Calculated properties

monoclinic Al3Ga4As6Sb (Cm), neutral aluminum-site vacancy (site 1 of 3), 56 atoms per supercell
functional: r²SCAN
remark: doubtful
computed largest E_g near the Fermi energy: 0.441 eV

trigonal lithium iodate (P3), substitutional cobalt impurity at the lithium site, 1 of 6 replaced
functional: WC
computed largest E_g near the Fermi energy: 2.087 eV
computed HOMO-LUMO gap: 0.305 eV
observed: undoped LiIO3 (P63): band gap 4.43 eV (experimental indirect gap at room temperature)